## Mo1 O6 Te1 in P2_1/m, no. 11
B3LYP results
calculated band gap: 1.3 eV

## ordered In0.5Ga0.5As0.5Sb0.5 in R3m, no. 160
PET-MAD-S 1.6 (machine-learned potential) results
formation energy: -0.2 eV per atom

## Ga2TeSe in R-3m, -1% biaxial strain in the (11-20) plane
GGA-PBEsol results
remark: doubtful: the k-mesh, or the interpolation on it, may be too coarse
density of states within about 0.2 eV of the Fermi level: 0.393 states/eV per atom

## CrN in I4/mmm
GGA-PBEsol results
volume: 8 Å³ per atom
experimental value: CrN (Fm-3m): volume = 8.92 Å³/atom (diffraction)

## ordered BiIn0.5Ga0.5O3 in P-6m2, no. 187, at 4.5 GPa
PBE0@PBE results
calculated band gap: 3.0 eV

## Al1 Ge1 H1 Sr1 in P3m1, no. 156
HSE06@PBE results
calculated band gap: 1.1 eV

## PtAl2 in P4/mmm
r²SCAN results
density of states within about 0.2 eV of the Fermi level: 0.395 states/eV per atom
mean Fermi velocity: 8.516 10⁵ m/s

## ordered Ba0.5Ca0.5ZrO3 in Imm2, no. 44
GGA-PBE results
volume: 14 Å³ per atom

## C4 Pb1 Si3 in P3m1, no. 156, +0.75% uniaxial strain along [11-20]
GW (G0W0 from PBEsol) results
calculated band gap: 0.9 eV

## ordered MnHf0.5Ti0.5O3 in R3, no. 146
SevenNet-0 (machine-learned potential) results
lowest optical phonon at the zone centre (negative if imaginary): 120.8 cm⁻¹

## ditungsten boride (W2B) in I4/mcm, no. 140, -2% biaxial strain in the (001) plane
SCAN results
density of states within about 0.2 eV of the Fermi level: 0.490 states/eV per atom

## O9 Pb3 Ti2 Zr1 in Pmm2, no. 25, +2% biaxial strain in the (001) plane, other dimensions held
r²SCAN results
energy relative to the unstrained cell: 9.773 meV/atom
mean in-plane stress, positive in tension: 5.878 GPa